First-principles data

## K$_4$P$_3$H$_7$ [R3]
DFT-HSE06 results
calculated E$_g$: 3.82 eV

## NaAuTe [Pnma]
DFT-r2SCAN results
D$_{calc}$: 6.38 g/cm3
E$_{hull}$ (compound itself excluded from the hull): -5 meV per atom
energy of cohesion: 2.88 eV atom⁻¹

## tetragonal LaC2 [I4/mmm]
DFT-PBEsol results
intrinsic resistivity at 300 K: 14.8 micro-ohm cm

## PdPtAl$_2$ [Fm$\bar{3}$m]
DFT-r2SCAN results
α$_{sol}$ (flat surface): 26 %
plasmonic quality factor −ε$_1$/ε$_2$ at 800 nm: 7.80
reflectance R at λ = 800 nm: 95 %
T$_{vis}$ (daylight, 10 nm thick film): 68 %
polarised reflectance contrast ΔR at 800 nm: 0 points
median-to-maximum ratio of the plasma frequencies along the three principal axes: 1

## CdICl [P3m1]
r2SCAN+rVV10 results
D$_{calc}$: 5.05 g/cm3
E$_{hull}$ (compound itself excluded from the hull): 42 meV per atom
energy of cohesion: 2.39 eV atom⁻¹

## roquesite (CuInS$_2$)
DFT-r2SCAN results
D$_{calc}$: 4.75 g/cm3
E$_{hull}$ (compound itself excluded from the hull): -42 meV per atom
energy of cohesion: 3.69 eV atom⁻¹
experiment: density 4.75 g/cm³ (chalcopyrite)

## NbW [Imma]
DFT-r2SCAN results
average volume per atom: 16.8 Å³/atom

## ScNiPH [P-6m2]
DFT-r2SCAN results
lowest optical phonon frequency at Γ: -85 cm^-1
frequency of the highest optical mode at q = 0 neglecting LO–TO splitting: 985 cm^-1

## LiGa$_3$ [I4/mmm], wavelength: 250, thickness: 10
DFT-PBE results
lowest principal plasma energy: 6.53 eV
energy of the lowest plasmon mode: 13.11 eV
lightness in CIE L*a*b* colour space: 95
bandwidth of hyperbolic dispersion: 0.00 eV

## Y2Mg3P4 [P63mc]
DFT-r2SCAN results
formation enthalpy: -1.24 eV atom⁻¹

## LiCu$_2$Sn [P6$_3$/mmc]
DFT-PBE results
average volume per atom: 15.5 Å³/atom

## KNaLi$_{12}$S$_7$ [I4mm]
DFT-HSE06 results
calculated E$_g$: 4.05 eV

## ZnBeSi$_2$O$_6$ [R$\bar{3}$]
r2SCAN+rVV10 results
calculated E$_g$: 4.57 eV

## Ba$_2$ScO$_3$F [I4mm]
DFT-r2SCAN results
hydrostatic piezoelectric coefficient d$_h$: 5.3 pC/N
algebraically smallest principal piezoelectric strain constant under a polar-axis field: -3.0 pC/N
max. piezoelectric shear coefficient d$_{shear}$: 10.4 pC/N
highest piezoelectric coupling k² for thickness-shear vibration: 3.4 %

## Cr4Se3S3 [R3]
DFT-r2SCAN results
maximum magnetic moment on an individual atom: 2.84 μ_B
saturation magnetization: 0.00 T
energy by which FM order is favored over the best competing order: -6 meV per magnetic atom

## NiZrN [P4/nmm]
DFT-r2SCAN results
formation enthalpy: -1.21 eV atom⁻¹

## AcMgSnH [P3m1]
DFT-HSE06 results
calculated direct gap E$_g$^dir: 0.98 eV

## Sr$_2$ScVO$_6$ [R32]
DFT-r2SCAN results
formation enthalpy: -3.22 eV atom⁻¹

## TmRu$_2$Al [Fm$\bar{3}$m]
DFT-PBEsol results
remark: 4f moments left out
magnetization M: 0.00 μB/atom

## Pt$_3$In$_2$Ga [P6/mmm]
r2SCAN+rVV10 results
calculated E$_g$: 0.00 eV

## La$_2$(SO$_4$)$_3$ [C2/c]
DFT-r2SCAN results
D$_{calc}$: 3.74 g/cm3
E$_{hull}$ (compound itself excluded from the hull): -110 meV per atom
energy of cohesion: 5.33 eV atom⁻¹
experiment: density 3.6 g/cm³ (given as specific gravity)

## Zr3C2Bi2 [R-3m]
r2SCAN+rVV10 results
α$_{sol}$ (flat surface): 43 %
plasmonic quality factor −ε$_1$/ε$_2$ at 633 nm: 0.02
reflectance R at λ = 633 nm: 54 %

## GaTeI [Pna2$_1$]
rev-vdW-DF2 results
formation enthalpy: -0.28 eV atom⁻¹

## Te2Cl [Cmcm]
an independent-particle absorption spectrum (r2SCAN+D4, shifted to HSE06's gap) results
high-frequency dielectric constant ε$_∞$ in the independent-particle approximation: 18.11
Δn(ω→0) in the IPA: 1.523
n(0) (IPA): 4.26
calculated optical absorption edge minus bandgap: 0.11 eV

## HgIn2Se2 [P-6m2]
r2SCAN+rVV10 results
calculated Kane energy at the minimum direct band gap: 3.61 eV

## NaTlO [P21/m]
DFT-r2SCAN results
optical dielectric constant calculated with r2SCAN: 5.45

## TiPd$_3$ [P6$_3$/mmc]
DFT-r2SCAN results
average volume per atom: 14.8 Å³/atom
experiment: TiPd3 (Pm-3m): volume 13.94 Å³/atom (diffraction)

## RhAsS [Pmn2$_1$], temperature: 300
DFT-r2SCAN results
four-phonon contribution to the total scattering rate of heat-carrying phonons at 300 K (BTE, r2SCAN): 3 %
phonon mean free path at 50% cumulative lattice thermal conductivity at 300 K (BTE, r2SCAN): 118.6 nm

## La$_3$Ga [Pm$\bar{3}$m]
isotropic Eliashberg theory in PBEsol results
superconducting T$_c$ within the isotropic approximation to Eliashberg theory: 11.6 K
experiment: superconducting temperature 5.84 K (Cu3Au type)

## Ag$_6$O [P$\bar{3}$m1]
r2SCAN+rVV10 results
calculated E$_g$: 0.00 eV

## LuPdSn [P-62m], element: Sn
r2SCAN, harmonic results
lowest Γ-point optical phonon frequency (r2SCAN, negative if imaginary): 79 cm^-1
highest Γ-point phonon frequency without LO-TO splitting (r2SCAN): 183 cm^-1
softest cell-doubling zone-boundary phonon in r2SCAN (imaginary frequencies given as negative): 17 cm^-1
wavenumber of the largest imaginary mode at the r²SCAN level (written as negative, 0 if absent): 0 cm^-1
upper limit of the r2SCAN phonon spectrum: 199 cm^-1
avg. phonon freq. (DFT, r2SCAN): 112 cm^-1

## TlReO$_4$ [Pnma]
r2SCAN+rVV10 results
average volume per atom: 16.9 Å³/atom
experiment: TlReO4 (P21/c): volume 18.22 Å³/atom (diffraction)